1. cubic Ag1 Cr4 Ga1 S8 in F-43m: HSE06 highest Γ-point phonon frequency without LO–TO splitting (HSE06) 404 cm⁻¹, maximum IR mode intensity calculated with HSE06 2293 km/mol per formula unit, HSE06 total integrated infrared absorption intensity per unit volume 14.30 km/mol per Å³, HSE06-calculated ratio of the strongest infrared line's strength to the summed strength of all lines 62 %, position of the strongest IR peak (HSE06) 355 cm⁻¹
2. RbTbZnTe3 in Cmcm: HSE06 highest Γ-point phonon frequency without LO–TO splitting (HSE06) 187 cm⁻¹, HSE06 differential Raman cross section per unit volume of the most intense peak above 50 cm⁻¹ 486.6 10⁻⁹ per cm and steradian, HSE06 Raman efficiency summed over all non-longitudinal modes above 50 cm⁻¹ 1231.5 10⁻⁹ per cm and steradian, fraction of the total integrated Raman intensity in the strongest peak (HSE06) 40 %, wavenumber of the most intense Raman band calculated with HSE06 123 cm⁻¹
3. 4H-ZnS in P63mc: HSE06 highest Γ-point phonon frequency without LO–TO splitting (HSE06) 340 cm⁻¹, HSE06 Raman efficiency of the most intense line between 150 and 450 cm⁻¹ 6.8 10⁻⁹ per cm and steradian, total Raman scattering efficiency in the 150–450 cm⁻¹ range (HSE06, LO modes excluded) 14.8 10⁻⁹ per cm and steradian, HSE06 peak area of the strongest Raman mode in the 150–450 cm⁻¹ region, normalized to the area of the entire spectrum 37 %, HSE06 frequency of the most intense Raman mode in the 150–450 cm⁻¹ range 274 cm⁻¹; vs observed: ZnS (F-43m): highest zone-centre phonon 278 cm⁻¹ (at 16 K, by Raman scattering)
4. Sr3LaMnCrO8 in Amm2: HSE06 highest Γ-point phonon frequency without LO–TO splitting (HSE06) 806 cm⁻¹, maximum IR mode intensity calculated with HSE06 2898 km/mol per formula unit, HSE06 total integrated infrared absorption intensity per unit volume 76.93 km/mol per Å³, HSE06-calculated ratio of the strongest infrared line's strength to the summed strength of all lines 21 %, position of the strongest IR peak (HSE06) 370 cm⁻¹
5. tetragonal Cd2 Cu1 Ga1 S4 in I-42m: HSE06 highest Γ-point phonon frequency without LO–TO splitting (HSE06) 335 cm⁻¹, maximum IR mode intensity calculated with HSE06 663 km/mol per formula unit, HSE06 total integrated infrared absorption intensity per unit volume 12.17 km/mol per Å³, HSE06-calculated ratio of the strongest infrared line's strength to the summed strength of all lines 31 %, position of the strongest IR peak (HSE06) 256 cm⁻¹
6. orthorhombic Si1 Te1 in Pnma: HSE06+D3 highest Γ-point phonon frequency without LO–TO splitting (HSE06) 292 cm⁻¹, HSE06-calculated ratio of the strongest infrared line's strength to the summed strength of all lines 39 %, maximum IR mode intensity calculated with HSE06 317 km/mol per formula unit, HSE06 total integrated infrared absorption intensity per unit volume 16.19 km/mol per Å³, position of the strongest IR peak (HSE06) 232 cm⁻¹
7. FeTi2O5 in Cmcm: HSE06 highest Γ-point phonon frequency without LO–TO splitting (HSE06) 778 cm⁻¹, maximum IR mode intensity calculated with HSE06 2779 km/mol per formula unit, HSE06 total integrated infrared absorption intensity per unit volume 126.39 km/mol per Å³, HSE06-calculated ratio of the strongest infrared line's strength to the summed strength of all lines 24 %, position of the strongest IR peak (HSE06) 380 cm⁻¹
8. wurtz-stannite Cu2ZnSiS4: HSE06 highest Γ-point phonon frequency without LO–TO splitting (HSE06) 532 cm⁻¹, HSE06 Raman efficiency of the most intense line between 150 and 450 cm⁻¹ 550.6 10⁻⁹ per cm and steradian, total Raman scattering efficiency in the 150–450 cm⁻¹ range (HSE06, LO modes excluded) 1637.4 10⁻⁹ per cm and steradian, HSE06 peak area of the strongest Raman mode in the 150–450 cm⁻¹ region, normalized to the area of the entire spectrum 32 %, HSE06 frequency of the most intense Raman mode in the 150–450 cm⁻¹ range 392 cm⁻¹
9. monoclinic Cu2 S3 Se1 Si1 Zn1 in Cm: HSE06 highest Γ-point phonon frequency without LO–TO splitting (HSE06) 506 cm⁻¹, HSE06 Raman efficiency of the most intense line between 150 and 450 cm⁻¹ 746.2 10⁻⁹ per cm and steradian, total Raman scattering efficiency in the 150–450 cm⁻¹ range (HSE06, LO modes excluded) 2231.7 10⁻⁹ per cm and steradian, HSE06 peak area of the strongest Raman mode in the 150–450 cm⁻¹ region, normalized to the area of the entire spectrum 32 %, HSE06 frequency of the most intense Raman mode in the 150–450 cm⁻¹ range 345 cm⁻¹
10. cubic Ge1 In4 S4 in Pa-3: HSE06 highest Γ-point phonon frequency without LO–TO splitting (HSE06) 330 cm⁻¹, HSE06 Raman efficiency of the most intense line between 150 and 450 cm⁻¹ 730.8 10⁻⁹ per cm and steradian, total Raman scattering efficiency in the 150–450 cm⁻¹ range (HSE06, LO modes excluded) 2859.3 10⁻⁹ per cm and steradian, HSE06 peak area of the strongest Raman mode in the 150–450 cm⁻¹ region, normalized to the area of the entire spectrum 9 %, HSE06 frequency of the most intense Raman mode in the 150–450 cm⁻¹ range 199 cm⁻¹
11. rhombohedral Ge1 O3 Pb1 in R-3: HSE06+D3 highest Γ-point phonon frequency without LO–TO splitting (HSE06) 743 cm⁻¹, HSE06-calculated ratio of the strongest infrared line's strength to the summed strength of all lines 56 %, maximum IR mode intensity calculated with HSE06 2369 km/mol per formula unit, HSE06 total integrated infrared absorption intensity per unit volume 57.49 km/mol per Å³, position of the strongest IR peak (HSE06) 491 cm⁻¹
12. monoclinic Al2 Se3 in Cc: HSE06 highest Γ-point phonon frequency without LO–TO splitting (HSE06) 427 cm⁻¹, HSE06 Raman efficiency of the most intense line between 150 and 450 cm⁻¹ 896.7 10⁻⁹ per cm and steradian, total Raman scattering efficiency in the 150–450 cm⁻¹ range (HSE06, LO modes excluded) 1044.5 10⁻⁹ per cm and steradian, HSE06 peak area of the strongest Raman mode in the 150–450 cm⁻¹ region, normalized to the area of the entire spectrum 48 %, HSE06 frequency of the most intense Raman mode in the 150–450 cm⁻¹ range 153 cm⁻¹
13. tetragonal SiS2 in I-42d: HSE06 highest Γ-point phonon frequency without LO–TO splitting (HSE06) 553 cm⁻¹, HSE06 Raman efficiency of the most intense line between 150 and 450 cm⁻¹ 663.7 10⁻⁹ per cm and steradian, total Raman scattering efficiency in the 150–450 cm⁻¹ range (HSE06, LO modes excluded) 838.4 10⁻⁹ per cm and steradian, HSE06 peak area of the strongest Raman mode in the 150–450 cm⁻¹ region, normalized to the area of the entire spectrum 65 %, HSE06 frequency of the most intense Raman mode in the 150–450 cm⁻¹ range 316 cm⁻¹; vs observed: SiS2 (bulk chain structure of edge-sharing tetrahedra, Ibam): highest zone-centre phonon 630 cm⁻¹ (Raman)
14. rhombohedral Cd5 S1 Te4 in R3m: HSE06 highest Γ-point phonon frequency without LO–TO splitting (HSE06) 267 cm⁻¹, maximum IR mode intensity calculated with HSE06 390 km/mol per formula unit, HSE06 total integrated infrared absorption intensity per unit volume 5.18 km/mol per Å³, HSE06-calculated ratio of the strongest infrared line's strength to the summed strength of all lines 23 %
15. NiTi2O5 in Cmcm: HSE06 highest Γ-point phonon frequency without LO–TO splitting (HSE06) 805 cm⁻¹, HSE06 differential Raman cross section per unit volume of the most intense peak above 50 cm⁻¹ 627.9 10⁻⁹ per cm and steradian, HSE06 Raman efficiency summed over all non-longitudinal modes above 50 cm⁻¹ 2880.1 10⁻⁹ per cm and steradian, fraction of the total integrated Raman intensity in the strongest peak (HSE06) 22 %
16. rhombohedral Ba3 Ni1 O4 in R-3: HSE06 highest Γ-point phonon frequency without LO–TO splitting (HSE06) 600 cm⁻¹, maximum IR mode intensity calculated with HSE06 1210 km/mol per formula unit, HSE06 total integrated infrared absorption intensity per unit volume 33.16 km/mol per Å³, HSE06-calculated ratio of the strongest infrared line's strength to the summed strength of all lines 25 %, position of the strongest IR peak (HSE06) 572 cm⁻¹